{"compound": "SiC", "space_group": "Imm2", "experiment": "SiC (3C (zinc blende), F-43m): highest zone-centre phonon 797.5 cm⁻¹ (292 K, FTIR reflectance)", "method": "GFN1-xTB (tight binding)", "remark": "without LO-TO splitting", "top zone-centre optical mode [cm⁻¹]": 832}
{"compound": "monoclinic Li2CrOBr5", "space_group": "Cm", "method": "PET-OMat-S (machine-learned potential)", "remark": "without LO-TO splitting", "top zone-centre optical mode [cm⁻¹]": 902}
{"compound": "dhcp Pd", "method": "r²SCAN", "remark": "without LO-TO splitting", "top zone-centre optical mode [cm⁻¹]": 220}
{"compound": "rhombohedral Sc2SbAsO6", "space_group": "R3m", "system": "-1.6% biaxial strain in the (10-10) plane", "method": "r²SCAN", "remark": "without LO-TO splitting", "top zone-centre optical mode [cm⁻¹]": 772}
{"compound": "Ni2MoWGe4Si4", "space_group": "C222", "method": "GGA-PBEsol", "remark": "without LO-TO splitting", "top zone-centre optical mode [cm⁻¹]": 353}
{"compound": "In2CN2O2", "space_group": "P63/mmc", "method": "r²SCAN", "remark": "without LO-TO splitting", "top zone-centre optical mode [cm⁻¹]": 2227}
{"compound": "Ag2CdSiS4", "space_group": "Pmn21", "method": "r²SCAN", "remark": "without LO-TO splitting", "top zone-centre optical mode [cm⁻¹]": 520}
{"compound": "triclinic Mg2SnPbPAs3", "space_group": "P1", "method": "r²SCAN", "remark": "without LO-TO splitting", "top zone-centre optical mode [cm⁻¹]": 338}
{"compound": "Ti5Mo", "space_group": "P-1", "method": "GGA-PBEsol", "remark": "without LO-TO splitting", "top zone-centre optical mode [cm⁻¹]": 249}
{"compound": "hexagonal Mo-Al compound Mo2Al", "space_group": "P6_3/mmc", "method": "SevenNet-l3i5 (machine-learned potential)", "remark": "without LO-TO splitting", "top zone-centre optical mode [cm⁻¹]": 333}
{"compound": "L12 Pt3Pb", "method": "DFT-LDA", "remark": "without LO-TO splitting", "top zone-centre optical mode [cm⁻¹]": 162}
{"compound": "stannite Cu2ZnGeSe4", "space_group": "I-42m", "system": "-3.6% uniaxial strain along [100]", "method": "PET-MAD-S 1.6 (machine-learned potential)", "remark": "without LO-TO splitting", "top zone-centre optical mode [cm⁻¹]": 252}